Simulation summary

Compound & Symmetry & Case & Method & Result & experiment \\
\hline
Pu2SOF2 & P-4m2, #115 & ordered, space group P-4m2, 33% unlike pairs & HSE12 & largest spin moment on one atom 4.577 μB & - \\
2H-BaNiO3 & P63/mmc & -1% biaxial strain in the (11-20) plane & PET-OMAD-S+D3(BJ) (machine-learned potential) & volume 12.4 Å³/atom & unstrained BaNiO3 (P63/mmc): volume 13.20 Å³/atom (diffraction) \\
K3SbO4 & Imm2, #44 & - & PBEsol & hole mass (harmonic mean over directions) 3.156 m_e & - \\
Si & P43212 & - & PET-MAD-S 1.6 (machine-learned potential) & volume 18.4 Å³/atom & Si (Fd-3m): volume 20.02 Å³/atom (diffraction) \\
InZn3Y4 & R-3m, #166 & - & MGGAC & calculated band gap 0.00 eV & - \\
Zr4HfSe5Te5 & P3m1, #156 & - & rev-vdW-DF2 & density of states within about 0.4 eV of the Fermi level 0.288 states/eV per atom & - \\
TiMgGe2O7 & C2, #5 & - & PBEsol & formation energy -2.34 eV/atom & - \\
Lu6TaO12 & R-3 & - & optPBE-vdW & density of states within about 0.4 eV of the Fermi level 0.501 states/eV per atom & - \\
ZnCl2 & - & sheet, biaxially strained in plane by +1.5% & PET-OMAD-S (machine-learned potential) & lowest optical phonon at the zone centre (negative if imaginary) 119.3 cm⁻¹ & - \\
Mg3La3NiPd2 & P-62m & +2% biaxial strain in the (10-10) plane & AM05 & density of states within about 0.2 eV of the Fermi level 0.780 states/eV per atom & - \\
C15 Co2Ti & - & - & r2SCAN & Poisson's ratio (Hill average) 0.284; longitudinal speed of sound in a polycrystal 7.018 km/s; transverse speed of sound in a polycrystal 3.853 km/s; elastic Debye temperature 560.5 K & - \\
antiperovskite AlLu3C & Pm-3m, #221 & in the unit cell of Lu3TlC & LDA & density of states within about 0.2 eV of the Fermi level 0.244 states/eV per atom & - \\
ZnCoCa2O2S2 & P3m1, #156 & - & optB88-vdW & largest spin moment on one atom 2.400 μB & - \\
Sc3Ga2N5 & I-4m2 & - & SevenNet-l3i5 (machine-learned potential) & lowest optical phonon at the zone centre (negative if imaginary) 98.90 cm⁻¹ & - \\
Cd4BeS5 & I-4, #82 & (001) biaxial strain, ε∥ = +2.25%, ε⊥ = 0 & r2SCAN & mean electron effective mass 0.18 m_e & - \\
GaBN2 & P-4m2, #115 & uniaxially strained by -1% along [110] & HSE06+BSE & refractive index at 589 nm with excitons 2.389 & - \\